First-principles data

- NiRe2O8 (nickel perrhenate) [P-3], up-up-down magnetic order: r²SCAN+rVV10 calculated energy band gap 2.8 eV
- TmInTe2 [R-3m]: HSEsol calculated energy band gap 0.0 eV
- Al3PAsSb [P3m1], at the lattice parameters of Ga3PAsSb: DFT-HSE06 calculated energy band gap 1.0 eV
- W2MoSe6 [P-6m2], at p = 1.5 GPa: DD-RSH-CAM calculated energy band gap 1.4 eV
- C10H20MgO12 [P-1], at p = 1.5 GPa: HSE06+D3(BJ) calculated energy band gap 4.2 eV
- SnSiO4 [Cc]: AM05 calculated energy band gap 3.1 eV
- Cs5AuAsP [R-3m], ordered, space group R-3m, 0% unlike pairs: DFT-r2SCAN calculated energy band gap 1.0 eV
- Ca3Ga2O6 [I4/mmm], ε_[100] = +1%, uniaxial: DFT-HSE06 calculated energy band gap 3.3 eV
- TaW2CN2 [P3m1]: DFT (LDA) calculated energy band gap 0.0 eV
- KAuTeSe2 [C2/c]: PBEsol+D3 calculated energy band gap 0.3 eV
- YMn3Ga9 [C2/m]: PBEsol+DMFT calculated energy band gap 0.0 eV
- WAlO4 [Cmmm]: DFT-HSE06 calculated energy band gap 0.0 eV
- SrFeBi2O6 [R3], +3% axial strain along [0001] at fixed cross-section: MS1 calculated energy band gap 0.0 eV
- Ti5Ni6Cu [Immm]: PBEsol+DMFT calculated energy band gap 0.0 eV
- AgIn3As2Te2 [P-4m2], +2.25% shear, axes [001] and [100]: DFT-HSE06 (remark: doubtful: the gap is so narrow that the bands may be crossed or inverted) calculated energy band gap 0.1 eV
- InNbCl5 [Imma]: DFT-HSE06 calculated energy band gap 0.0 eV
- Ru5InAl4 [P4/mmm], at the lattice parameters of Fe5InAl4: MS0 calculated energy band gap 0.0 eV
- Y2O2Te [I4/mmm]: PBEsol+SOC calculated energy band gap 1.0 eV
- In2Ga3Al2Sb7 [R3m]: optB88-vdW calculated energy band gap 0.0 eV
- Y2CAt2 [P-3m1], at the lattice parameters of In2CAt2: HSE06+D3(BJ) calculated energy band gap 0.4 eV
- Cs2KZrOF5 [I4mm]: DFT-PBEsol calculated energy band gap 5.1 eV
- CaCd2P2 [P-3m1]: GW (G0W0@PBE) calculated energy band gap 1.5 eV [experiment: band gap = 1.58 eV (powder, photoluminescence)]
- UCoP2 [P4/nmm], +3% axial strain along [001] at fixed cross-section: DFT-HSE06 calculated energy band gap 0.0 eV
- Ca4Ag3Ge [R-3m]: DFT-r2SCAN calculated energy band gap 0.0 eV